compound	space group	system	theory	remark	result	expt.
cubic NaSn3	Pm-3m, No. 221	-2.4% uniaxial strain along [001]	MACE-MPA-0 (machine-learned potential)	-	frequency of the lowest Γ-point optical mode (negative values denote imaginary frequencies) 39.73 cm-1	-
cubic RbPbI3	Pm-3m, No. 221	-	DFT-PBEsol	without LO-TO splitting	highest Γ-point phonon frequency 79 cm-1	-
willemite-II Si3N4	I-43d, No. 220	-	DFT-r2SCAN	-	calculated minimum direct band gap 4.919 eV	Si3N4 (cubic spinel, Fd-3m): band gap = 4.8 eV (powder, soft X-ray absorption and emission spectroscopy)
rhombohedral CoNiSi4	R-3m, No. 166	-0.5% uniaxial strain along [1-100]	DFT-PBEsol	-	electronic DOS in a window of about ±0.4 eV centered on the Fermi energy 0.200 states/eV per atom; E_strained − E_unstrained 0.244 meV/atom; uniaxial tensile stress (negative in compression) -1.159 GPa	-
hexagonal Pt2Si	P-62m, No. 189	-	LDA (VWN)	-	electronic DOS in a window of about ±0.2 eV centered on the Fermi energy 0.206 states/eV per atom	-
Fe2Pt3Ni3	P-4m2	-1% biaxial strain in the (001) plane	DFT-PBEsol	-	unit-cell parameter a 3.640 Å; unit-cell parameter c 7.527 Å; calculated density 14.54 g/cm3; mean nearest-neighbour distance 2.563 Å; shortest Pt–X distance (X in the first shell) 2.554 Å; longest Pt–neighbour distance in the first coordination sphere 2.683 Å	-
hexagonal graphite (C)	-	-	vdW-DF-cx	-	calculated bandgap 0.00 eV	band gap = 0.0 eV (graphite, 0 K)
orthorhombic TiHf2TaO8	Pmmm, No. 47	-	DFT-r2SCAN	doubtful	electronic DOS in a window of about ±0.4 eV centered on the Fermi energy 0.298 states/eV per atom	-
orthorhombic Co3NiSi8	Cmmm, No. 65	+1.5% uniaxial strain along [100]	revPBE	-	electronic DOS in a window of about ±0.4 eV centered on the Fermi energy 0.272 states/eV per atom	-
wurtzite InP	-	-	GFN1-xTB (tight binding)	-	average volume per atom 26.7 Å³ per atom	InP (F-43m): volume = 25.41 Å³/atom (diffraction)
hexagonal HgTiN2	P6_3/mmc, No. 194	-	DFT-PBE	doubtful: it includes the strain energy of another functional's geometry	ΔH_f -0.33 eV per atom	-
Sr2CoWS6	Fm-3m	at 2 GPa	DFT (LDA)	-	largest atomic spin magnetic moment 0.916 Bohr magnetons	-
monoclinic K2BiNbO6	Pm, No. 6	on the lattice of K2TaNbO6	DFT-PBE	-	calculated bandgap 0.00 eV	-
tetragonal Ge2HfSnO6	I4mm, No. 107	at 6 GPa	PET-MAD-S 1.6 (machine-learned potential)	-	average volume per atom 13.0 Å³ per atom	-
tetragonal Al2NP	P-4m2, No. 115	Pm order with 67% unlike pairs	AM05	doubtful: it includes the strain energy of another functional's geometry	ΔE relative to the R3m configuration -56.53 meV/atom	-
tetragonal Ba8Sb4OH2	I4/mmm, No. 139	+2.4% biaxial strain in the (001) plane	DFT-PBEsol	-	ε_⊥ (normal to the (001) plane) -1.111 %	-